First-principles data

Na2Mn2CS (space group No. 99) by LAK → magnetic moment 0.65 μB/atom
MnBi2Se4, 2D sheet by PBEsol → magnetic moment 0.71 μB/atom
Mn4Se3Te (space group Pmm2), -1.2% uniaxial strain along [100] by optB88-vdW+U → magnetic moment 0.00 μB/atom
FeCoNi (space group No. 156) by PBEsol → magnetic moment 1.60 μB/atom [expt.: Fe0.3333Co0.3333Ni0.3333 (alloy, Fm-3m): saturation moment per atom 1.7 μB (5 K, SQUID magnetometry)]
Eu7F12ClBr (space group No. 174) by PBE+U → magnetic moment 2.33 μB/atom
Li2CoGeO4 (space group No. 10), -1% [010] uniaxial strain by PBE → magnetic moment 0.38 μB/atom
Ti2MnFe (space group No. 123) by RPBE → magnetic moment 0.15 μB/atom
L12 Ni3Fe (space group Pm-3m) by revTPSS → magnetic moment 1.22 μB/atom [expt.: saturation moment per atom 1.183 μB (magnetic induction)]
MoCrSb4 (space group No. 3), -3% biaxial strain in (010), no Poisson relaxation by PBE → magnetic moment 0.00 μB/atom
CuMnP (space group No. 189) by PBEsol → magnetic moment 0.50 μB/atom
Cs2AgCrCl6 (space group P-3m1), -1% uniaxial strain along [11-20] by PBE → magnetic moment 0.30 μB/atom
Bi3VTaO9 (space group No. 4) by PBE+U → magnetic moment 0.07 μB/atom
FeCoTe2 (space group Imm2) by PBE → magnetic moment 0.38 μB/atom
Fe2Cu2InAl (space group No. 187) by WC → magnetic moment 0.74 μB/atom
Ge2MoCrS6, 2D sheet by HSE06 (remark: not the ground state; doubtful) → magnetic moment 0.00 μB/atom
CaCo2PAs (space group No. 107) by PW91 → magnetic moment 0.22 μB/atom